Computed values

CaHF (#129) by r²SCAN -> smallest direct gap of the r2SCAN band structure underlying the model 3.09 eV
Zn3AsCl3 (#164) by r²SCAN -> smallest direct gap of the r2SCAN band structure underlying the model 2.49 eV
CuGaTe2 (#21) by r²SCAN -> smallest direct gap of the r2SCAN band structure underlying the model 0.60 eV [measured: CuGaTe2 (I-42d): band gap = 1.24 eV (300 K, p-type)]
Mg2AsBr (I-42d) by r²SCAN -> smallest direct gap of the r2SCAN band structure underlying the model 2.32 eV
wurtz-kesterite Li2ZnSnS4 by r²SCAN -> smallest direct gap of the r2SCAN band structure underlying the model 2.74 eV [measured: band gap = 2.87 eV (powder, diffuse reflectance)]
LiCu3O2 (#72) by r²SCAN -> smallest direct gap of the r2SCAN band structure underlying the model 1.05 eV
InOCl (#59) by r²SCAN -> smallest direct gap of the r2SCAN band structure underlying the model 3.40 eV
Al3PS3 (Pm) by r²SCAN -> smallest direct gap of the r2SCAN band structure underlying the model 2.33 eV
SbSeI (#62) by r²SCAN -> smallest direct gap of the r2SCAN band structure underlying the model 1.69 eV
BaCu2SnTe4 (#40) by r²SCAN -> smallest direct gap of the r2SCAN band structure underlying the model 0.77 eV